{"formula": "Pt2Br5ClI2", "sg": "Cm", "xc": "r2SCAN+D3(BJ)", "heat of formation [eV atom⁻¹]": -0.5}
{"formula": "cubic antiperovskite Ca3GeO", "sg": "Pm-3m", "case": "under uniaxial strain of +0.75% in the [001] direction", "xc": "hybrid DFT (HSE06)", "lowest optical-branch frequency at the BZ center (negative for an imaginary mode) [cm-1]": 103.7}
{"formula": "CuAsTe", "sg": "Pmn2_1", "xc": "SevenNet-0 (machine-learned potential)", "Hill-averaged shear modulus GH [GPa]": 12.36, "VRH Young's modulus [GPa]": 35.17, "ν (Hill average)": 0.423, "longitudinal wave velocity of the polycrystalline aggregate [km/s]": 3.651, "transverse elastic wave velocity in the polycrystal [km/s]": 1.335, "Debye temperature (elastic) [K]": 163.0}
{"formula": "InBiBa2S5", "sg": "Cmc2_1", "xc": "DFT (PBEsol)", "static dielectric constant ε0": 22}
{"formula": "Zn2CdSrSi2", "sg": "P-3m1", "xc": "DFT (PBEsol)", "lowest optical-branch frequency at the BZ center (negative for an imaginary mode) [cm-1]": 58.32, "phonon resistivity ρph perpendicular to c at T = 300 K [μΩ cm]": 40.61, "phonon-limited resistivity along the c axis at 300 K [μΩ cm]": 66.36, "λ": 0.406, "electron mean free path at 300 K [nm]": 6.964}
{"formula": "Cr3VB8", "sg": "P6/mmm", "xc": "DFT (PBEsol)", "magnetic moment per atom [μ_B/atom]": 0.2}
{"formula": "Cd2MnI6", "sg": "P-31m", "case": "on the lattice of Ca2MnI6", "xc": "HISS", "magnetic moment per atom [μ_B/atom]": 0.6}
{"formula": "AlCuIrHf", "sg": "Imm2", "xc": "DFT (r2SCAN)", "density of states within about 0.4 eV of the Fermi energy [states/eV per atom]": 0.534}
{"formula": "Cu2ZrLaSb2", "sg": "P-3m1", "case": "with the lattice vectors of LaZrPd2Sb2", "xc": "r2SCAN+SOC", "theoretical bandgap energy [eV]": 0.0}
{"formula": "ZnCd5SSe5", "sg": "R3", "case": "+1% biaxial strain parallel to (0001)", "xc": "r2SCAN+rVV10", "theoretical bandgap energy [eV]": 1.3}
{"formula": "Y2MgGeO6", "sg": "R-3", "xc": "DFT (PBEsol)", "remark": "without LO-TO splitting", "maximum zone-center phonon frequency (no LO-TO splitting) [cm-1]": 710}
{"formula": "B2 PdCu", "sg": "Pm-3m", "case": "-0.5% biaxial strain in the (111) plane", "xc": "DFT (PBEsol)", "volume per atom [Å³ per atom]": 13, "experimental value": "unstrained PdCu (Pm-3m): volume 13.34 Å³/atom (diffraction)"}
{"formula": "MgCu2SiSeTe3", "sg": "Cm", "case": "+0.75% biaxial strain in the (001) plane", "xc": "DFT (r2SCAN)", "lowest optical-branch frequency at the BZ center (negative for an imaginary mode) [cm-1]": 53.01}
{"formula": "Cu5As", "sg": "Cmmm", "xc": "DFT (PBEsol)", "lowest optical-branch frequency at the BZ center (negative for an imaginary mode) [cm-1]": 105.6}
{"formula": "HfSn4S6Se4", "sg": "P3m1", "case": "+0.75% biaxial strain in the (0001) plane", "xc": "r2SCAN+D3(BJ)", "theoretical bandgap energy [eV]": 0.7}
{"formula": "CuTiHf", "sg": "I4mm", "case": "under uniaxial strain of -3% in the [100] direction", "xc": "DFT (r2SCAN)", "remark": "without LO-TO splitting", "maximum zone-center phonon frequency (no LO-TO splitting) [cm-1]": 249}
{"formula": "Ga4SrO7", "sg": "C2/c", "xc": "DFT (r2SCAN)", "static dielectric constant ε0": 9}
{"formula": "ZnLiRbS2", "sg": "I-4m2", "xc": "DFT (r2SCAN)", "heat of formation [eV atom⁻¹]": -1.3}
{"formula": "Al5N2P3", "sg": "R3m", "xc": "hybrid DFT (HSE06)", "heat of formation [eV atom⁻¹]": -0.7}
{"formula": "Nb5Ni", "sg": "P4/mmm", "xc": "AM05", "density of states within about 0.2 eV of the Fermi energy [states/eV per atom]": 1.185, "Hill-averaged shear modulus GH [GPa]": 36.65, "VRH Young's modulus [GPa]": 103.4, "second-order elastic constant C11 [GPa]": 249.5, "second-order elastic constant C12 [GPa]": 190.6, "second-order elastic constant C13 [GPa]": 143.2}
{"formula": "Na4H2O2BrCl", "sg": "Pm", "xc": "DFT (PBEsol)", "average high-frequency dielectric constant": 2.640, "zero-frequency electronic refractive index (directional average)": 1.625}
{"formula": "VGaO4", "sg": "Cmcm", "xc": "HSE12", "theoretical bandgap energy [eV]": 5.3}
{"formula": "HfZnS3", "sg": "R-3c", "xc": "hybrid DFT (HSE06)", "me* [m_e]": 0.41}
{"formula": "PdRb2F5", "sg": "P4/mmm", "case": "under an applied pressure of 5 GPa", "xc": "HSE12s", "remark": "without LO-TO splitting", "maximum zone-center phonon frequency (no LO-TO splitting) [cm-1]": 582}
{"formula": "TlWOBr4", "sg": "C2/m", "case": "+1.6% biaxial strain parallel to (100)", "xc": "r2SCAN+rVV10", "lattice constant a [Å]": 12.87, "b-axis lattice constant [Å]": 3.842, "c [Å]": 7.899, "calculated density [g/cc]": 6.510, "average nearest-neighbor distance ⟨dNN⟩ [Å]": 2.462, "shortest Tl–neighbor distance in the first coordination shell [Å]": 3.327}
{"formula": "Zr4CN3", "sg": "Amm2", "xc": "DFT (r2SCAN)", "intrinsic resistivity at 300 K [μΩ cm]": 93}
{"formula": "CoCs2Cl6", "sg": "Fm-3m", "xc": "DFT (r2SCAN)", "maximum spin magnetic moment on a single atom [μB]": 0.844}
{"formula": "ordered Hg0.25Zn0.75Se0.25Te0.25S0.5", "sg": "Pmm2", "xc": "DFT (r2SCAN)", "volume per atom [Å³ per atom]": 24}
{"formula": "ordered Cs0.5K0.5HI2", "sg": "I422", "xc": "DFT (LDA)", "me* [m_e]": 0.31}
{"formula": "rock-salt TiC", "sg": "Fm-3m", "xc": "DFT (PBEsol)", "λ": 0.200, "electron mean free path at 300 K [nm]": 21.69}
{"formula": "SrLaRu2Sn2", "sg": "P4mm", "xc": "hybrid DFT (HSE06)", "remark": "doubtful: it includes the strain energy of another functional's geometry", "heat of formation [eV atom⁻¹]": -0.5}
{"formula": "NiCo2Au3O6", "sg": "C2/m", "xc": "PBEsol+SOC", "remark": "not the ground state", "theoretical bandgap energy [eV]": 0.0}